Calculated properties

compound  symmetry  lab value  theory  remark  theoretical band gap [eV]
Cd4ZnTe5  R3m  Cd4ZnTe5 (alloy, F-43m): band gap 1.57 eV (300 K, optical transmission cut-on)  DD-RSH-CAM with spin-orbit coupling  -  1.69
ZnInAlTe$_{4}$  I$\bar{4}$  -  an optimally tuned hybrid with spin-orbit coupling  -  1.88
Ba$_{2}$Ca$_{2}$P$_{3}$  C2/m  -  HSE  -  1.33
Mg$_{4}$ZrN$_{4}$  P$\bar{1}$  -  r²SCANh  -  2.50
Na$_{4}$Ge$_{2}$Se$_{5}$  P$\bar{1}$  -  DD-r²SCANH with spin-orbit coupling  -  3.25
Ho2Ti2O7  Fd-3m  -  r²SCAN  4f levels left out  3.27
monoclinic arsenic selenide  -  band gap 1.85 eV  HSE  -  2.00
Ho$_{2}$Nb$_{3}$Si$_{4}$  P2$_{1}$/c  -  r²SCAN  4f levels left out  0.00
Ba3Bi2Se6  C2/m  -  HSE  -  1.26
ordered Mg$_{0.25}$Zn$_{0.75}$O  Cm  Mg0.25Zn0.75O (alloy, wurtzite, P63mc): band gap 3.8 eV (film, 300 K, optical absorption)  DD-RSH-CAM with spin-orbit coupling  -  4.75
MgGaAlTe$_{4}$  I$\bar{4}$  -  HSE  -  2.23
DyBr$_{2}$Cl  C2/m  -  HSE  4f levels left out  4.96
Sc$_{2}$VPd$_{9}$  P4/mmm  -  r²SCAN  -  0.00
Tl$_{2}$Ru$_{2}$O$_{7}$  Fd$\bar{3}$m  -  r²SCAN  -  0.07
Gd2Si2O7  P21/c  -  HSE  -  6.43
Ca$_{6}$ThO$_{8}$  Fm$\bar{3}$m  -  HSE  -  5.12
Ti$_{4}$Ni$_{2}$P$_{3}$  Amm2  -  r²SCAN  -  0.00
Ag$_{4}$Zn$_{7}$In$_{4}$GeTe$_{16}$  I$\bar{4}$  -  HSEsol  -  0.67
AgZn$_{16}$Si$_{15}$O$_{48}$  P1  -  r²SCAN  -  0.65
Fe$_{3}$AlSi$_{2}$  P4/mmm  -  r²SCAN  -  0.00
Ruddlesden–Popper SrNd$_{2}$Al$_{2}$O$_{7}$  -  -  HSE  4f levels left out  4.82
TiGe2O6  P42/mnm  -  HSEsol  -  3.27
gamma-brass Au$_{5}$Cd$_{8}$  -  -  r²SCAN  -  0.00
Ba24FeSn7O40  C2  -  r²SCANh  -  1.72
Mg$_{7}$Hg$_{8}$AlO$_{16}$  C2/m  -  r²SCANh  -  0.00
Ba$_{12}$V$_{4}$O$_{19}$  C2  -  HSE  -  0.00
strontium zirconium selenide  Pnma  -  HSE06+D3  -  0.61
Ba$_{2}$Mg$_{15}$Al$_{2}$  R$\bar{3}$m  -  HSE  -  0.00
GaS$_{2}$  C2/m  -  HSE  -  1.61
CaBi$_{2}$Se$_{2}$F$_{4}$  I4/mmm  -  r²SCAN  -  1.84
spinel Sn3N4  Fd-3m  band gap 1.55 eV (γ, spinel)  HSE  -  1.71
Ba$_{7}$Bi$_{4}$O  C2/m  -  DD-r²SCANH with spin-orbit coupling  -  1.43